{"compound": "orthorhombic SnGe2S3", "space_group": "#71", "method": "PET-MAD-S 1.6 (machine-learned potential)", "formation energy [eV/atom]": -0.24}
{"compound": "CaSc2Ge2", "space_group": "P4mm", "method": "DFT (PBEsol)", "formation energy [eV/atom]": -0.41}
{"compound": "HfSnS2Se2", "system": "two-dimensional crystal", "method": "PET-MAD-S 1.6 (machine-learned potential)", "formation energy [eV/atom]": -1.04}
{"compound": "rhombohedral Cu2TaNbO6", "space_group": "#148", "method": "PW91", "remark": "doubtful: it includes the strain energy of another functional's geometry", "formation energy [eV/atom]": -2.13}
{"compound": "monoclinic NbW3Se6Te2", "space_group": "#6", "method": "WC", "remark": "doubtful: it includes the strain energy of another functional's geometry", "formation energy [eV/atom]": -0.53}
{"compound": "monoclinic Mg4HfZrO8", "space_group": "#12", "method": "r2SCAN meta-GGA", "formation energy [eV/atom]": -3.24}
{"compound": "rhombohedral silver antimonate (AgSbO3)", "space_group": "#167", "method": "DFT (PBE)", "remark": "doubtful: it includes the strain energy of another functional's geometry", "formation energy [eV/atom]": -0.80}
{"compound": "trigonal Sn2GeSe3", "space_group": "#164", "method": "DFT (PBE)", "formation energy [eV/atom]": -0.35}
{"compound": "tetragonal TaMo2", "space_group": "#139", "method": "r2SCAN meta-GGA", "remark": "doubtful: it includes the strain energy of another functional's geometry", "formation energy [eV/atom]": -0.18}
{"compound": "rhombohedral Ge3Si3N8", "space_group": "#146", "method": "BLYP", "remark": "doubtful: it includes the strain energy of another functional's geometry", "formation energy [eV/atom]": -0.31}
{"compound": "orthorhombic Ag4Sn", "space_group": "#68", "method": "DFT (PBE)", "formation energy [eV/atom]": 0.11}
{"compound": "trigonal SnMoS3Te", "space_group": "#156", "method": "DFT-LDA", "formation energy [eV/atom]": -0.50}
{"compound": "cubic HfCo2", "space_group": "#227", "method": "PET-OMat-S (machine-learned potential)", "formation energy [eV/atom]": -0.38, "observed": "formation enthalpy -118.2 kJ/mol (298 K, direct synthesis calorimetry)"}
{"compound": "rhombohedral K2Fe3PdO6", "space_group": "#166", "method": "PBE+U", "formation energy [eV/atom]": -1.44}
{"compound": "TaNbSi2", "space_group": "R-3m", "method": "DFT (PBE)", "formation energy [eV/atom]": -0.13}
{"compound": "monoclinic As2SeTe2", "space_group": "#12", "method": "DFT-LDA", "remark": "doubtful: it includes the strain energy of another functional's geometry", "formation energy [eV/atom]": 0.01}
{"compound": "Ta2Nb2C3Si", "space_group": "R3m", "method": "DFT (PBE)", "remark": "doubtful: it includes the strain energy of another functional's geometry", "formation energy [eV/atom]": -0.56}
{"compound": "cubic dititanium carbide", "method": "SevenNet-0 (machine-learned potential)", "formation energy [eV/atom]": -0.72}
{"compound": "orthorhombic VSi4C4Sn", "space_group": "#44", "method": "DFT (PBE)", "formation energy [eV/atom]": 0.28}
{"compound": "tetragonal GeScSbSe4", "space_group": "#119", "method": "DFT-LDA", "remark": "doubtful: it includes the strain energy of another functional's geometry", "formation energy [eV/atom]": -0.66}
{"compound": "triclinic Sr2Fe2Zn5F18", "space_group": "#2", "method": "PBE+U", "formation energy [eV/atom]": -2.94}
{"compound": "trigonal In2Ga2Se3Te", "space_group": "#156", "method": "DFT-LDA", "remark": "doubtful: it includes the strain energy of another functional's geometry", "formation energy [eV/atom]": -0.40}
{"compound": "trigonal Ti5NbC3N3", "space_group": "#156", "method": "MACE-MPA-0 (machine-learned potential)", "formation energy [eV/atom]": -1.27}
{"compound": "trigonal TaReS2Se2", "space_group": "#156", "method": "SevenNet-l3i5 (machine-learned potential)", "remark": "doubtful: it includes the strain energy of another functional's geometry", "formation energy [eV/atom]": -0.55}